Computed values

trigonal dimagnesium silicate (P-3m1) (-1.2% strain applied along the [1-100] axis) was studied in MVS, where its calculated Eg^dir equals 6.027 eV. Measurements on unstrained Mg2SiO4 (forsterite, Pnma) find a band gap of 8.8 eV (298 K, approximate value). TlCuHfSe3 (Cmcm) was studied in HSE06, where its calculated Eg^dir equals 1.179 eV. Within QSGW, trigonal ScIn2N3 (P-3m1) (-1% isotropic strain within the (0001) plane) is found to have a calculated Eg^dir of 2.473 eV. trigonal GaAl2P2As (P3m1) ((0001) plane strained biaxially by +2.25%, remaining dimensions unchanged) was studied in M06-SX, where its calculated Eg^dir equals 2.232 eV. cubic K2SrOsO6 (Fm-3m) was studied in DD-r2SCANH, where its calculated Eg^dir equals 2.983 eV. Within MN15, trigonal SrZnCdF6 (P312) (-1% isotropic strain within the (0001) plane) is found to have a calculated Eg^dir of 8.542 eV, an E_strain of 0.497 meV/atom and an average in-plane normal stress (+ tensile, − compressive) of -0.646 GPa. Within r²SCAN, orthorhombic MgP2 (Pna2_1) (using the HgP2 cell parameters) is found to have a calculated Eg^dir of 1.835 eV. Within GFN1-xTB (tight binding), orthorhombic ordered Ge1.5Si1.5C (Pmm2) (pressurized to 4.5 GPa) is found to have a calculated Eg^dir of 0.331 eV. Within revPBE0, trigonal Sn2As2Te5 (P-3m1) (+1% isotropic strain within the (0001) plane) (remark: doubtful) is found to have a calculated Eg^dir of 0.775 eV. Within TASK, K4H2ClBr (P2/m) is found to have a calculated Eg^dir of 6.768 eV. Within PBEsol, rhombohedral tetraaluminium tricarbide is found to have a calculated Eg^dir of 1.932 eV. Within PBEsol, TiSiC2 (R3m) is found to have a calculated Eg^dir of 1.357 eV. Within PBEsol, MgCa3O4 (Pmmm) is found to have a calculated Eg^dir of 3.891 eV. Within HSE06, MgCdGe2P4 (I-4) is found to have a calculated Eg^dir of 2.207 eV. rhombohedral Mg2Hg3Se3Te2 (R3m) (+1.5% isotropic strain within the (0001) plane) was studied in B3PW91, where its calculated Eg^dir equals 0.326 eV. monoclinic KH2N (P2_1/m) was studied in AM05, where its calculated Eg^dir equals 2.202 eV. orthorhombic TiGeO4 (Cmmm) was studied in r²SCAN, where its calculated Eg^dir equals 1.690 eV. Within evGW0@r2SCAN, tetragonal MgCdHg2Se4 (I-42m) is found to have a calculated Eg^dir of 0.995 eV. Within LDA, orthorhombic GaAl2N3 (C222) is found to have a calculated Eg^dir of 3.392 eV. Measurements on GaAl2N3 (alloy, P63mc) find a band gap of 4.87 eV (film, optical transmittance and reflectance). Within HSE06, rhombohedral Mg2Pb3S3Se2 (R-3m) is found to have a calculated Eg^dir of 1.380 eV. Within MN12-SX, tetragonal LiSr2NSe (P4/mmm) is found to have a calculated Eg^dir of 1.223 eV. Within evGW0@r2SCAN, cubic Cs2InBiCl6 (Fm-3m) is found to have a calculated Eg^dir of 2.786 eV. lithium niobite (LiNbO2) (+1% strain applied along the [11-20] axis) was studied in r²SCAN, where its calculated Eg^dir equals 1.721 eV. Within LDA, RbCsSc2S4 (P-6m2) is found to have a calculated Eg^dir of 2.368 eV.